With MN12-SX, we obtain for Al4ZrGeS10 in Amm2 (+0.5% biaxial strain in the (100) plane) a calculated minimum vertical band gap of 1.416 eV. As measured, Ca3 Ge1 O1 (Imma) has an optical gap of 0.8 eV (from a Tauc plot for a direct gap, at room temperature, by diffuse reflectance, on a pressed powder). Calculations on Ca3 Ge1 O1 in Imma with DFT-PBEsol (remark: doubtful: the gap is so narrow that the bands may be crossed or inverted) yield a calculated minimum vertical band gap of 0.037 eV.